Measurements on H2CdO2 (P-3m1) find a band gap of 4.45 eV (nanostructure, 40 nm, optical absorption). We ran evGW0@r2SCAN on Ag substituting for Cd in H2CdO2 in Cm (1 in 6) (remark: doubtful) and found that its calculated largest energy gap near the Fermi level is 2.894 eV.

We ran HSE06 hybrid DFT on the neutral point defect V_C in MgB2C2 in Pnnm, orthorhombic (60-atom cell) and found that its calculated largest energy gap near the Fermi level is 1.200 eV and its calculated energy gap between occupied and unoccupied states is 0.230 eV.

We ran DD-RSH-CAM on SnH2F2 in P21, monoclinic and found that its calculated largest energy gap near the Fermi level is 6.187 eV and its calculated energy gap between occupied and unoccupied states is 6.187 eV.

We ran WC on the neutral point defect V_S (next to 3 Ge) in SnGe6S3Te4 in Cm, monoclinic (28-atom cell) and found that its calculated largest energy gap near the Fermi level is 0.235 eV and its calculated energy gap between occupied and unoccupied states is 0.235 eV.